Calculated properties

DFT-HSE06 gives tetragonal intermetallic Mg2HfPb (P4/mmm) an atomic volume of 21.7 Å³ per atom.
DFT-HSE06 gives 2H-ScCuO2 (P63/mmc) (+0.75% uniaxial strain along [0001]) an atomic volume of 12.9 Å³ per atom. In the lab, unstrained ScCuO2 (P63/mmc) shows a volume of 12.79 Å³/atom (250 K, diffraction).
r2SCAN-L predicts that rhombohedral SnGeBi4Se8 (R3m) has an atomic volume of 32.3 Å³ per atom.
PET-OMAD-S+D3(BJ) (machine-learned potential) gives monoclinic LiCuAl2Se2S2 (C2) an atomic volume of 19.5 Å³ per atom.
DFT-r2SCAN gives rhombohedral bismuth indium chloride (BiInCl6) (R-3) an atomic volume of 27.0 Å³ per atom.
DFT-r2SCAN predicts that rhombohedral strontium nickel hydride (SrNiH6) (R-3m) has an atomic volume of 9.4 Å³ per atom.
DFT-HSE06 gives chalcopyrite CuAlS2 an atomic volume of 18.6 Å³ per atom. Experiment gives it a volume of 18.57 Å³/atom (diffraction).
EAM (force field) gives tetragonal intermetallic WPt4Ag3 (I4/mmm) an atomic volume of 15.8 Å³ per atom.